Calculations on CuAl2 (P-3m1) (lattice fixed to that of NiAl2) with DFT-PBEsol (remark: without LO-TO splitting) yield a highest-frequency Γ mode without LO–TO splitting of 388 cm⁻¹.
With DFT-PBE, we obtain for Sr2RuTiO6 (P4/mmm) (-0.8% biaxial strain parallel to (001)) an electronic DOS in a window of about ±0.2 eV centered on the Fermi energy of 0.339 states/eV per atom, a spin polarisation near the Fermi level of 23.32 %, an elastic strain energy of 1.967 meV per atom and a mean in-plane stress σ∥ (positive = tensile) of -3.050 GPa.
With DFT (r2SCAN), we obtain for ZnSnPAs (Pmm2) (+1% axial strain in the [010] direction) an elastic strain energy of 0.746 meV per atom and a uniaxial tensile stress (negative in compression) of 1.071 GPa.
Calculations on Zr2CN (P3m1) with DFT-PBEsol yield a theoretical bandgap of 0.00 eV.
With PBE0, we obtain for 1T-HfS2 (P-3m1) a theoretical bandgap of 2.49 eV. Experiment gives it a band gap of 1.96 eV (indirect).
With DFT (r2SCAN), we obtain for a two-dimensional (2D) nanosheet of Ga4TeSeS2 (remark: doubtful) an E_vac − E_CBM of 3.63 eV.
Calculations on LiAlO2 (P63/mmc) with DFT (LDA) yield a volume of 9.5 Å³/atom. Measurements on LiAlO2 (P41212) find a volume of 10.43 Å³/atom (345 K, diffraction).
With rVV10, we obtain for AgInPCl (P-6m2) an electronic DOS in a window of about ±0.2 eV centered on the Fermi energy of 0.528 states/eV per atom and an average electron speed at the Fermi level of 5.242 10⁵ m/s.
Calculations on PbTi2SiO6 (P4/mmm) with DFT-PBEsol yield a formation energy from the elements of -2.12 eV/atom.
With revPBE, we obtain for AgNiPdSn (P3m1) a volume of 17.9 Å³/atom.
Calculations on Sc2AlN3 (I4/mmm) with DFT (r2SCAN) yield a volume of 10.5 Å³/atom.
Calculations on GeSi2O6 (C222) with PBE0@PBE yield a theoretical bandgap of 7.33 eV.
With DFT-PBEsol, we obtain for a two-dimensional (2D) nanosheet of BiSbSe3 a theoretical smallest direct gap of 0.850 eV.
Calculations on CsInS2 (I4/mcm) with DFT (r2SCAN) yield a lowest zone-centre optic mode frequency (negative when imaginary) of 44.41 cm⁻¹, a mean electronic dielectric constant ε∞ of 4.295, a zero-frequency electronic refractive index (directional average) of 2.072 and a birefringence (ne − no) of 0.273.
Calculations on SrScGeH (P3m1) (lattice fixed to that of SrAlGeH) with DFT-PBEsol yield an electron band mass of 0.90 m0.
With DFT-PBE, we obtain for a sheet of In2TeSe a mean 2D Young's modulus of 41.45 N/m.
With DFT (r2SCAN), we obtain for SnSi5 (P21/m) (-2% biaxial strain parallel to (001)) a unit-cell edge length a of 5.512 Å, a b-axis lattice constant of 3.891 Å, a cell parameter along the c axis of 12.07 Å, a density of 3.324 g/cc, an average distance from each atom to its closest neighbor of 2.370 Å and a d_min(Si–first shell) of 2.331 Å.
Calculations on Sr2ZrPbO6 (I4/m) with DFT-PBEsol (remark: doubtful) yield a mh* (harmonic average over directions) of 1.624 m0.
Calculations on HfSiC2 (R3m) with PET-MAD-S 1.6 (machine-learned potential) yield a volume of 13.1 Å³/atom.
Calculations on Si3C2 (Cm) (-1.6% uniaxial strain along [010]) with MEAM (force field) (remark: doubtful: it relaxed to a cell whose proportions differ from the given one's by over 8%) yield an elastic strain energy of -31.19 meV per atom and a uniaxial tensile stress (negative in compression) of 3.595 GPa.
With PET-OMat-S (machine-learned potential), we obtain for Ge2Si3 (R3m) (+3% biaxial strain in the (0001) plane) a volume of 22.7 Å³/atom.
Calculations on MoNbN (P3m1) (on the lattice of TaNbN) with DFT-PBEsol yield an average distance from each atom to its closest neighbor of 2.134 Å and an average distance from the Mo site to its 3 nearest neighbors of 2.116 Å.
Calculations on Nb3C2 (P63/mmc) with AM05 yield an electronic DOS in a window of about ±0.2 eV centered on the Fermi energy of 0.654 states/eV per atom.
Calculations on a two-dimensional (2D) nanosheet of TiCl2 with DFT-PBE yield an electronic DOS in a window of about ±0.2 eV centered on the Fermi energy of 0.711 states/eV per atom and a mean 2D Young's modulus of 53.31 N/m.